Computed values

fluorite-type AuGa2
functional: r2SCAN
average volume per atom: 18.9 A^3/atom
measured: volume 18.57 Å³/atom (diffraction)

NiTa2O6 [R3]
functional: r2SCAN+U
average volume per atom: 12.0 A^3/atom
measured: NiTa2O6 (P42/mnm): volume 11.33 Å³/atom (diffraction)

CuCoSe2 [P-42m]
functional: r2SCAN
average volume per atom: 20.5 A^3/atom

TbIrH3 [Cmcm]
functional: r2SCAN
average volume per atom: 10.2 A^3/atom

Ti9N [C2/m]
functional: r2SCAN
average volume per atom: 16.0 A^3/atom

MAB phase Mn2AlB2
functional: r2SCAN
average volume per atom: 9.6 A^3/atom
measured: volume 9.35 Å³/atom (diffraction)

Pt9Si [P-62m]
functional: r2SCAN
average volume per atom: 16.0 A^3/atom

Be7BP3 [P222_1]
functional: r2SCAN
average volume per atom: 11.2 A^3/atom

Ni3AgAs3 [P63/m]
functional: r2SCAN+rVV10
average volume per atom: 14.9 A^3/atom

MgZrSnO4 [I4/mmm]
functional: r2SCAN+rVV10
average volume per atom: 14.1 A^3/atom

ZrAu2Al2 [C2/m]
functional: r2SCAN
average volume per atom: 17.5 A^3/atom

Ba3Ni3As4 [C2/c]
functional: r2SCAN
average volume per atom: 24.6 A^3/atom

FeGeTe3 [Pca2_1]
functional: r2SCAN+rVV10
average volume per atom: 23.8 A^3/atom

Fe15Ni17 [R-3m]
functional: PBEsol
average volume per atom: 10.8 A^3/atom

SrRu2O4 [Cmmm]
functional: r2SCAN
average volume per atom: 14.7 A^3/atom

Mn6CoGe [Amm2]
functional: r2SCAN
average volume per atom: 13.8 A^3/atom